We ran DFT (r2SCAN) on Y6AlGaSe4 (C2/m) (+1% biaxial strain in the (001) plane) (remark: without LO-TO splitting) and found that its highest phonon wavenumber at q = 0 (without LO–TO splitting) is 303 cm-1. When RbNaIn2Br4 (P2/m) is calculated with hybrid DFT (HSE06), the elastic Debye temperature θD is 133.6 K. We ran DFT-PBEsol on Os3As2 (P-3m1) and found that its density of states N(E) averaged over approximately EF ± 0.2 eV is 0.708 states/eV per atom, its modulus of rigidity (Hill average) is 74.78 GPa, its E_Hill is 203.7 GPa, its elastic stiffness constant C11 is 375.8 GPa, its elastic stiffness constant C12 is 224.8 GPa and its elastic stiffness constant C13 is 191.4 GPa. When InCu2Ga3O6 (C2/m) is calculated with DFT (LDA), the density of states N(E) averaged over approximately EF ± 0.4 eV is 0.096 states/eV per atom. When Ca2SnO4 (Imma) is calculated with PET-OMat-S (machine-learned potential), the atomic volume is 15.1 A^3/atom. When Ca2SnO4 (Pbam) is measured, the volume is 13.02 Å³/atom (diffraction). We ran DFT-PBEsol on Ta2RuNiSn2 (I-42d) and found that its conduction-band effective mass is 0.65 m_0. When Ag5Sn (P-62m) (under biaxial strain of -2% in the (0001) plane) is calculated with PET-OMat-S (machine-learned potential), the energy relative to the unstrained structure is 5.501 meV atom⁻¹ and the ⟨σ∥⟩ (tension positive) is -2.526 GPa. When TiVTa2C4 (P2/m) is calculated with hybrid DFT (HSE06), the atomic volume is 10.2 A^3/atom.